SrSO4 (Pnma): calculated and measured properties

Volume
- calculated, r²SCAN: 14.03 Å³/atom
- lab: 12.83 Å³/atom (diffraction)

Density
- calculated, r²SCAN: 3.62 g/cm³
- lab: 3.972 g/cm³ (celestite, single crystal, 298 K)

Formation energy
- calculated, r²SCAN: -2.381 eV/atom
- lab: -1444.7 kJ/mol, or -2.4956 eV/atom (formation enthalpy, 298 K)
- lab: -1453.1 kJ/mol, or -2.5101 eV/atom (formation enthalpy, 298 K)
- lab: -345.3 kcal/mol, or -2.496 eV/atom (formation enthalpy, celestite, 298 K)
- lab: -1450 kJ/mol, or -2.51 eV per atom (formation enthalpy, at 298 K)